Calculated properties

Crystal	Space group	measured	Method	Calculated band gap Eg [eV]
CsAgHfS3	P21/m	-	hybrid DFT (HSE06)	1.81
Mo3Ni2Pt4	C2/m	-	DFT (r2SCAN)	0.00
TlNiAu2O6	C2/c	-	hybrid DFT (HSE06)	1.60
Cr2ZrO7	Pnnm	-	hybrid DFT (HSE06)	0.35
LaMn7O12	C2/m	-	hybrid DFT (HSE06)	0.13
KCuFe(PO4)2	P21/c	-	hybrid DFT (HSE06)	3.85
Rb4Au2BiSb	Amm2	-	r2SCAN+rVV10	1.39
TlGeSbO4	P21/m	-	hybrid DFT (HSE06)	3.77
C10H12N2O10Zn2	P21/c	-	hybrid DFT (HSE06)	4.45
Fr2TcCl6	Fm-3m	-	hybrid DFT (HSE06)	3.31
Fr2KNiF6	I4/mmm	-	hybrid DFT (HSE06)	3.10
Th2N2Po	I4/mmm	-	hybrid DFT (HSE06)	1.96
Ni3Zn2Ge	P-3m1	-	hybrid DFT (HSE06)	0.00
SrMgIrGe2	I-4m2	-	DFT (r2SCAN)	0.00
CaRh6Ge4	P-6m2	-	DFT (r2SCAN)	0.00
Cs2PuCl4	I4/mmm	-	r2SCAN+U	0.21
YCuTe2	P3m1	YCuTe2 (low-temperature trigonal, P-3m1): band gap = 0.6 eV (ceramic)	hybrid DFT (HSE06)	1.13
LaTcO4Br	C2/m	-	hybrid DFT (HSE06)	1.79
(ClO2)BF4	Cc	-	hybrid DFT (HSE06)	4.06
K3AlSe3	P21/c	-	r2SCAN+rVV10	3.09
Sc4Pt5Ag	P4/mmm	-	DFT (r2SCAN)	0.00
C8H10Cd2N4O10S	P-1	-	r2SCAN+rVV10	4.30
GaGeTe3	Cmc21	-	hybrid DFT (HSE06)	0.00
AuCu3-type ThIn3	-	-	DFT (r2SCAN)	0.00